Computed values

lithium bromide (space group P63/mmc, #194) (under biaxial strain of -2% in the (10-10) plane) was studied in PBE0, where its computed electronic band gap equals 6.8 eV. In experiments on unstrained LiBr (Fm-3m), the band gap is 7.6 eV.